Simulation summary

Crystal; Symmetry; Functional; Remark; Result; measured
orthorhombic Fe2Mo3O12; -; r²SCAN+U; -; "largest atom-resolved magnetic moment 4.03 μ_B; μ_0M_s 0.00 T; magnetic energy difference ΔE = E_other − EFM (lowest-energy other order) -7 meV per magnetic atom"; Fe2Mo3O12 (P21/c): ordered moment 4.34 μB (for Fe, neutron diffraction)
cubic Zr4Co7Ge6; Im-3m, #229; r2SCAN; -; "largest atom-resolved magnetic moment 1.16 μ_B; μ_0M_s 0.05 T; unsigned degree of spin polarisation at EF 94 %; magnetic energy difference ΔE = E_other − EFM (lowest-energy other order) -18 meV per magnetic atom"; -
Fe7Ni; Im-3m; r2SCAN; -; "largest atom-resolved magnetic moment 2.88 μ_B; μ_0M_s 2.48 T; unsigned degree of spin polarisation at EF 14 %; magnetic energy difference ΔE = E_other − EFM (lowest-energy other order) 169 meV per magnetic atom"; -
Mn3Al2B2; Cmmm; r2SCAN; -; "largest atom-resolved magnetic moment 2.97 μ_B; μ_0M_s 0.00 T; unsigned degree of spin polarisation at EF 0.00 %; magnetic energy difference ΔE = E_other − EFM (lowest-energy other order) -45 meV per magnetic atom"; -
tetragonal Eu3Bi2S4F4; I4/mmm, #139; r²SCAN+rVV10; the magnetic order is undecided; "largest atom-resolved magnetic moment 6.64 μ_B; μ_0M_s 0.91 T; unsigned degree of spin polarisation at EF 84 %; magnetic energy difference ΔE = E_other − EFM (lowest-energy other order) 0.0 meV per magnetic atom"; saturation moment per atom 1.291 μB (polycrystal, saturation value of a Brillouin fit to M(H) at 5 K)
NaMn4N4; I4/m; r2SCAN; -; "largest atom-resolved magnetic moment 2.77 μ_B; μ_0M_s 0.00 T; unsigned degree of spin polarisation at EF 0.00 %; magnetic energy difference ΔE = E_other − EFM (lowest-energy other order) -309 meV per magnetic atom"; -
triclinic Zn7Mo6O24; P-1, #2; r²SCANh; -; "largest atom-resolved magnetic moment 0.41 μ_B; μ_0M_s 0.00 T; magnetic energy difference ΔE = E_other − EFM (lowest-energy other order) -11 meV per magnetic atom"; -
beta-USi2; -; r2SCAN; -; "largest atom-resolved magnetic moment 2.14 μ_B; μ_0M_s 0.00 T; unsigned degree of spin polarisation at EF 0.00 %; magnetic energy difference ΔE = E_other − EFM (lowest-energy other order) -59 meV per magnetic atom"; -